{"formula": "ScY2AlO6", "sg": "C2/m", "xc": "r²SCAN", "mean electron mass [electron masses]": 0.98}
{"formula": "hexagonal Ni3Sn", "case": "under uniaxial strain of +2.4% in the [1-100] direction", "xc": "LDA", "density of states within about 0.2 eV of the Fermi level [states/eV per atom]": 0.626}
{"formula": "La2CP3", "sg": "Imm2", "case": "on the lattice of La2B3C", "xc": "r²SCAN", "density of states within about 0.2 eV of the Fermi level [states/eV per atom]": 0.382}
{"formula": "SnHf2SiO8", "sg": "C2/m", "xc": "r²SCAN", "energy of formation [eV per atom]": -3.05}
{"formula": "Zn4SeS3Br4", "sg": "P1", "xc": "r²SCAN", "mean electron mass [electron masses]": 0.50}
{"formula": "WPt3", "sg": "Pm-3m", "case": "on the lattice of WNi3", "xc": "HISS", "lowest optical phonon at the zone centre (negative if imaginary) [cm⁻¹]": 202.4}
{"formula": "Ti4Mo4C3N", "sg": "I4mm", "xc": "LDA", "remark": "doubtful: it includes the strain energy of another functional's geometry", "energy of formation [eV per atom]": -0.77}
{"formula": "Be4SiGe", "sg": "R-3m", "xc": "r²SCAN", "energy of formation [eV per atom]": 0.24}
{"formula": "BaWF6", "sg": "Fm-3m", "xc": "MS-PBEl", "remark": "doubtful: the average over energy may be far from the value at the Fermi level itself, and can even change the other way", "density of states within about 0.2 eV of the Fermi level [states/eV per atom]": 1.992}
{"formula": "Mg4PdTl", "sg": "I422", "xc": "HSE", "calculated band gap [eV]": 0.00}
{"formula": "LaY5Al4", "sg": "P4/mmm", "xc": "GGA-PBEsol", "bulk modulus [GPa]": 53}
{"formula": "Ga4CN2O", "sg": "I-42m", "xc": "SCAN", "volume [Å³ per atom]": 11.8}
{"formula": "TeI3", "sg": "Cm", "xc": "HSE06+D3", "density [g/cm³]": 4.715, "mean distance to the nearest neighbour [Å]": 2.845, "lattice constant a [Å]": 7.573, "lattice constant b [Å]": 12.67, "lattice constant c [Å]": 7.988, "β of the conventional cell [°]": 110.9}
{"formula": "KGaO2 (potassium metagallate)", "sg": "I-42d", "experimental value": "KGaO2 (Pbca): volume = 15.07 Å³/atom (diffraction)", "xc": "LDA", "volume [Å³ per atom]": 14.6}
{"formula": "Na3PS3", "sg": "R3m", "xc": "GW (G0W0@LDA)", "calculated smallest direct gap [eV]": 4.063}
{"formula": "SrCa3Ag", "sg": "Pm-3m", "xc": "BEEF-vdW", "shear modulus (Hill average) [GPa]": 10.29, "Young's modulus (Hill average) [GPa]": 26.10, "elastic constant C11 [GPa]": 40.33, "elastic constant C12 [GPa]": 8.05, "elastic constant C44 [GPa]": 7.55, "Poisson's ratio (Hill average)": 0.269}
{"formula": "Cd4ZnGa", "sg": "P4/mmm", "xc": "HSE", "volume [Å³ per atom]": 20.6}
{"formula": "Ca2BiSbO6", "sg": "R-3", "case": "on the lattice of Ba2BiSbO6", "xc": "HSE", "calculated smallest direct gap [eV]": 3.759}
{"formula": "MgCuPtAl", "sg": "F-43m", "xc": "GGA-PBEsol", "elastic constant C44 [GPa]": 84.04, "Drude plasma energy (mean over directions) [eV]": 7.880, "resistivity times mean free path, ρλ (mean over directions) [10⁻¹⁶ Ω m²]": 8.628, "Poisson's ratio (Hill average)": 0.351}
{"formula": "Zr2TiSn", "sg": "P4/mmm", "xc": "GGA-PBEsol", "remark": "without LO-TO splitting", "top optical phonon [cm⁻¹]": 223}
{"formula": "CuInGa4S8", "sg": "P-42m", "xc": "SG4", "volume [Å³ per atom]": 20.6}
{"formula": "W3MoS2Se6", "sg": "Pmm2", "xc": "SCAN+rVV10", "remark": "doubtful: it includes the strain energy of another functional's geometry", "energy of formation [eV per atom]": -0.65}
{"formula": "ScAgCuIn", "sg": "F-43m", "xc": "HISS", "calculated band gap [eV]": 0.00}
{"formula": "Ga2Al3P5", "sg": "I-4m2", "xc": "GGA-PBEsol", "volume [Å³ per atom]": 20.3}